Calculated properties

Calculations on ε-cobalt monosilicide with PBE (remark: doubtful) yield a bulk modulus of 220 GPa. As measured, it has a bulk modulus of 207 GPa.